Simulation summary

ytterbium dibromide (P$\bar{3}$m1) was studied in rVV10, where its volume equals 31.9 Å3/atom. Measurements on YbBr2 (Pnnm) find a volume of 33.46 Å³/atom (diffraction). Within r²SCAN+D3(BJ), Ge1 Nb2 S1 Te1 (P3m1) is found to have a volume of 21.4 Å3/atom. Ge1 Se3 (P2$_1$/m) ((001) biaxial strain, ε = -1.6%) was studied in rev-vdW-DF2, where its volume equals 24.2 Å3/atom. C$_2$H$_6$Te$_6$ (P2$_1$/c) was studied in rVV10, where its volume equals 21.7 Å3/atom. TaNbGe (P-62m) was studied in r²SCAN, where its volume equals 17.0 Å3/atom. Al1 Ir1 Mg1 Rh1 (F$\bar{4}$3m) ((001) biaxial strain, ε = +1%) was studied in SCAN, where its volume equals 13.7 Å3/atom. TaWTi3C5 (R3m) was studied in PET-MAD-S 1.6 (machine-learned potential), where its volume equals 10.4 Å3/atom. NbIr2 (Cmcm) was studied in SevenNet-0 (machine-learned potential) (remark: doubtful: it relaxed to a cell whose proportions differ from the given one's by over 8%), where its volume equals 15.7 Å3/atom. Pt2 Ru3 Sc6 (Immm) was studied in r²SCAN, where its volume equals 17.9 Å3/atom. S1 Se1 W1 (P3m1) ((0001) biaxial strain, ε = +1.5%) was studied in r²SCAN+D3(BJ), where its volume equals 19.6 Å3/atom. C4 F6 (R$\bar{3}$m) (external pressure of 3 GPa) was studied in HSE06+D3, where its volume equals 11.5 Å3/atom. Co1 Mo1 Ni2 Si5 (Imm2) ((100) biaxial strain, ε = +1%) was studied in PBEsol, where its volume equals 13.4 Å3/atom. Within PET-OMat-S (machine-learned potential), Mn1 O6 Sc2 Ti1 (R3) is found to have a volume of 11.6 Å3/atom. Within MACE-MPA-0 (machine-learned potential), CuAlSTe (C2) is found to have a volume of 23.3 Å3/atom. Within SOGGA, Cd2 Se3 Sn2 Te1 (C2/m) (external pressure of 1.5 GPa) is found to have a volume of 24.5 Å3/atom. Within r²SCAN+rVV10, SnTaMoS6 (P3m1) (at 4.5 GPa) is found to have a volume of 18.5 Å3/atom.